Computed values

Formula  Symmetry  Theory  Bulk modulus [GPa]  expt.
B2TeF6  P21  r2SCAN+rVV10  7  -
Li3LuN2  Ia-3  r2SCAN meta-GGA  92  -
tetragonal KMgBi  P4/nmm  r2SCAN meta-GGA  22  -
orthorhombic Sc2Te  Pnma  r2SCAN meta-GGA  73  -
orthorhombic ordered AlSb0.5As0.5  Pmc21  r2SCAN+rVV10  66  -
monoclinic ordered ZrGe0.125Si0.875  Pm  r2SCAN meta-GGA  147  -
CsLaRu4As4  P4mm  r2SCAN meta-GGA  47  -
rhombohedral BaRhPd7Bi24  R3  r2SCAN+rVV10  70  -
Y2ScInN4  P2/c  r2SCAN meta-GGA  180  -
triclinic ordered Mg0.5Cd0.5GeAs0.5P1.5  P1  r2SCAN+rVV10  71  -
monoclinic LuThSi2  C2/c  r2SCAN meta-GGA  96  -
WReSi4  Cmmm  r2SCAN meta-GGA  238  -
monoclinic GdAg14Cd6GaSn6Te14Se14  C2  r2SCAN+rVV10  44  -
trigonal Zr8Ge2C7  P-3m1  r2SCAN meta-GGA  197  -
monoclinic KVTeO5  P21/c  r2SCAN+rVV10  42  -
rhombohedral Na9Ir8O24  R-3  r2SCAN meta-GGA  91  -
tetragonal ordered Li2Hg0.5Cd1.5S3  P42cm  r2SCAN+rVV10  52  -
cubic BaPdGe  P213  r2SCAN meta-GGA  62  -
orthorhombic Li2HgS2  Pna21  r2SCAN+rVV10  23  -
Sr4Zn2Ta2O11  Cm  r2SCAN meta-GGA  115  -
cubic Bi3Al5O12  Ia-3d  r2SCAN+rVV10  178  -
rhombohedral LiNi8Si8Te8  R-3m  r2SCAN meta-GGA  46  -
orthorhombic La2NiSi  Pmc21  r2SCAN meta-GGA  65  -
monoclinic Sb2Se3  P21/c  r2SCAN+D4  18  Sb2Se3 (Pnma): bulk modulus = 30 GPa (powder, pressure-volume equation of state)